{"formula": "löllingite (iron diarsenide)", "xc": "PBE", "volume per atom [Å³ per atom]": 15.3, "experiment": "volume = 15.19 Å³/atom (diffraction)"}
{"formula": "rock-salt quicklime", "sg": "Fm-3m, no. 225", "xc": "HSE06", "theoretical bandgap [eV]": 5.31, "experiment": "band gap = 6.9 eV (rocksalt)"}